monoclinic Ge2Bi2Te5 [Cm, #8] by DFT (PBEsol) (remark: doubtful: it includes the strain energy of another functional's geometry) -> E_f -0.08 eV atom⁻¹ [experiment: Ge2Bi2Te5 (P-3m1): formation enthalpy -210 kJ/mol (powder, 298 K, EMF of concentration cells)]
Pb2ZrTiO6 [P4mm] by SevenNet-l3i5 (machine-learned potential) -> mean atomic volume 14.4 A^3/atom
rock-salt SnTe [Fm-3m, #225] by DFT-LDA -> longitudinal sound speed in the polycrystalline material 3.747 km/s, v_t (polycrystal) 2.243 km/s, θ_D from the mean sound velocity 236.4 K [experiment: longitudinal speed of sound 3005 m/s, transverse speed of sound 1750 m/s (ultrasonic pulse echo), Debye temperature 170.5 K (NaCl structure, from elastic constants, from room-temperature elastic constants)]
double perovskite Cs2CuBiCl6 [Fm-3m], at 4 GPa by DFT (PBE) -> computed minimum vertical band gap 2.016 eV
tetragonal Sn3SeTe2 [I4/mmm, #139], +1.8% shear, axes [001] and [100] by DFT (PBEsol) -> strain energy per atom 0.511 meV/atom, stress in shear 0.288 GPa
triclinic NbTaAl2N4O2 [P1, #1], -1% (001) biaxial strain by DFT (PBE) -> electron effective mass 3.24 m0
trigonal GaInSSe [P3m1, #156] by r2SCAN+rVV10 (remark: doubtful: it includes the strain energy of another functional's geometry) -> E_f -0.69 eV atom⁻¹
trigonal AlSrGeH [P3m1, #156] by GW (G0W0@LDA) -> computed bandgap energy 0.94 eV